{"compound": "ZrAu2Zn", "space_group": "Fm-3m", "method": "DFT-r2SCAN", "volume [Å³ per atom]": 17.8}
{"compound": "lanthanum titanium tantalum oxide (LaTiTaO6)", "space_group": "C2, no. 5", "method": "DFT-r2SCAN", "volume [Å³ per atom]": 13.2}
{"compound": "SrSc2In2", "space_group": "P4/mbm", "method": "DFT-r2SCAN", "volume [Å³ per atom]": 26.2}
{"compound": "barium rhodium boride (BaRh2B2)", "space_group": "Fddd, no. 70", "method": "DFT-r2SCAN", "volume [Å³ per atom]": 16.0, "measured": "BaRh2B2 (I4/mmm): volume 17.24 Å³/atom (diffraction)"}